Zn3TeO2 (Cmc21) by r2SCAN -> average volume per atom 15.8 Å³/atom
Zn<sub>2</sub>SSe (P-4m2, tetragonal), +1.6% biaxial strain in the (001) plane by r2SCAN -> average volume per atom 21.4 Å³/atom
Co<sub>2</sub>FeGa (P4/mmm, tetragonal) by HSE06 -> average volume per atom 12.0 Å³/atom; vs measured: Co2FeGa (Fm-3m): volume 11.80 Å³/atom (diffraction)
C (Fd-3m), -1.2% biaxial strain in the (110) plane by r2SCAN -> mass density 3.607 g/cm³, ⟨d<sub>NN</sub>⟩ 1.525 Å, smallest first-neighbour distance of carbon 1.525 Å, first-shell C bond distance (max.) 1.538 Å, ε<sub>⊥</sub> (normal to the (110) plane) 0.164 %; vs measured: unstrained C (diamond, Fd-3m): density 3.5 g/cm³ (300 K)
Cs<sub>2</sub>BaCl<sub>4</sub> (I4/mmm, tetragonal) by r2SCAN+D4 -> effective mass of electrons 0.47 m0
Ac<sub>4</sub>N<sub>2</sub>Se<sub>3</sub> (C2/m, monoclinic) by HSE06 (remark: doubtful: it relaxed to a cell whose proportions differ from the given one's by over 8%) -> ΔE<sub>f</sub> -1.92 eV/atom
TlScF<sub>6</sub> (R-3, rhombohedral) by PBEsol -> lowest optical phonon frequency at Γ (imaginary shown as negative) 77.47 cm-1
Sc2CS (I-42d) by PBEsol -> direction-averaged hole mass m<sub>h</sub> (harmonic mean) 0.459 m0
MnMo3S8 (R-3m) by rVV10 -> elastic constant C<sub>13</sub> 18.61 GPa, elastic constant C<sub>33</sub> 56.39 GPa, elastic constant C<sub>44</sub> 8.73 GPa, Γ-point frequency of the computational cell's topmost phonon branch 370.1 cm-1, largest single-site spin moment (m<sub>max</sub>) 2.399 μ_B, Poisson's ratio ν<sub>H</sub> in the Hill approximation 0.277
Sc3PdN (I4/mcm) by r2SCAN+rVV10 -> DOS near E<sub>F</sub> (about ±0.2 eV) 0.968 states/eV per atom
BaSrAsI (R3m, rhombohedral) by HSE06 -> lowest optical phonon frequency at Γ (imaginary shown as negative) 51.25 cm-1
IrB<sub>4</sub> (R-3m, rhombohedral) by MACE-MPA-0 (machine-learned potential) (remark: doubtful: it relaxed to a cell whose proportions differ from the given one's by over 8%) -> average volume per atom 8.3 Å³/atom
Rb2VF4 (I4/mmm), +1% biaxial strain in the (001) plane by WC -> largest single-site spin moment (m<sub>max</sub>) 2.685 μ_B
Ca4Cd4SiGe3 (I4mm) by HISS+SOC (remark: doubtful) -> DOS near E<sub>F</sub> (about ±0.4 eV) 0.114 states/eV per atom
RuPtGaAl (F-43m, cubic) by N12 -> DOS near E<sub>F</sub> (about ±0.2 eV) 0.379 states/eV per atom, average Fermi velocity 4.268 10⁵ m/s, VRH shear modulus G 62.35 GPa, VRH Young's modulus 170.2 GPa, elastic constant C<sub>11</sub> 260.7 GPa, elastic constant C<sub>12</sub> 183.7 GPa
tetragonal YC<sub>2</sub>, +2% biaxial strain in the (001) plane by PET-OMat-S (machine-learned potential) -> average volume per atom 14.5 Å³/atom; vs measured: unstrained YC2 (I4/mmm): volume 13.95 Å³/atom (diffraction)